Compound & Symmetry & Case & Method & Remark & Result & experiment \\
\hline
Pb$_{7}$Se$_{5}$Te$_{2}$ & C2/m & - & optPBE-vdW & - & calculated largest gap near E$_{F}$ 0.501 eV; calculated HOMO-LUMO energy gap ΔE$_{HL}$ 0.501 eV & - \\
zinc-blende InSb & F-43m & - & HSE06 & - & calculated largest gap near E$_{F}$ 0.407 eV; calculated HOMO-LUMO energy gap ΔE$_{HL}$ 0.407 eV & band gap 0.17 eV (zinc blende, 300 K, infrared absorption) \\
Cs$_{5}$Nb$_{2}$S$_{4}$Cl$_{9}$ & Immm & vanadium-on-Nb substitution, substitution level 1/4 & r²SCAN & - & calculated largest gap near E$_{F}$ 1.458 eV; calculated HOMO-LUMO energy gap ΔE$_{HL}$ 1.458 eV & - \\
Cs$_{2}$ZnP$_{2}$Se$_{6}$ & P-1 & Cl-on-Se substitution (site 1 of 6), substitution level 1/24 & RS-DDH & doubtful & calculated largest gap near E$_{F}$ 1.545 eV & - \\
Ga$_{3}$AlP$_{3}$As & Pmm2 & Zn-on-Al substitution, substitution level 1/4 & HSE06 & - & calculated largest gap near E$_{F}$ 1.853 eV; calculated HOMO-LUMO energy gap ΔE$_{HL}$ 0.000 eV & - \\
barium scandium telluride (BaScTe$_{3}$) & P-1 & Lu-on-Sc substitution, substitution level 1/6 & HSE06 & doubtful: it relaxed to a cell whose proportions differ from the given one's by over 8% & calculated largest gap near E$_{F}$ 1.943 eV; calculated HOMO-LUMO energy gap ΔE$_{HL}$ 1.943 eV & - \\
magnesium vanadium oxide (MgVO$_{3}$) & Cmcm & - & r2SCAN+D3(BJ)-ATM & - & calculated largest gap near E$_{F}$ 2.031 eV; calculated HOMO-LUMO energy gap ΔE$_{HL}$ 1.815 eV & - \\
4H-SnS$_{2}$ & - & Lu-on-Sn substitution, substitution level 1/8 & rVV10 & - & calculated largest gap near E$_{F}$ 0.494 eV; calculated HOMO-LUMO energy gap ΔE$_{HL}$ 0.000 eV & undoped SnS2 (4-layer polytype, P63mc): band gap 2.22 eV (optical absorption) \\
scandium indium nitride (ScInN$_{2}$) & P3m1 & Y-on-Sc substitution (site 2 of 2), substitution level 1/8 & HSE06 & - & calculated largest gap near E$_{F}$ 2.172 eV; calculated HOMO-LUMO energy gap ΔE$_{HL}$ 2.172 eV & - \\
Sb$_{2}$STe$_{2}$ & - & neutral vacant S site (6-fold site) in a sheet, 40-atom supercell & rSCAN & doubtful: the cells may differ in a second way, such as a distortion that only some of them made, so their differences needn't come from the stated change & calculated largest gap near E$_{F}$ 1.023 eV; calculated HOMO-LUMO energy gap ΔE$_{HL}$ 1.023 eV & - \\
TiSiC$_{2}$ & P-4m2 & - & DSH & - & calculated largest gap near E$_{F}$ 1.661 eV; calculated HOMO-LUMO energy gap ΔE$_{HL}$ 1.661 eV & - \\
CdZn$_{5}$S$_{3}$Se$_{3}$ & Cm & neutral S antisite on the Se site (site 3 of 3), 36-atom supercell & DD-r2SCANH & - & calculated largest gap near E$_{F}$ 3.053 eV; calculated HOMO-LUMO energy gap ΔE$_{HL}$ 3.053 eV & - \\